First-principles data

diamond cubic tin, -3% biaxial strain in the (001) plane by DFT-PBE -> average volume per atom 35.7 Å3/atom; vs expt.: unstrained Sn (Fd-3m): volume 34.19 Å³/atom (diffraction)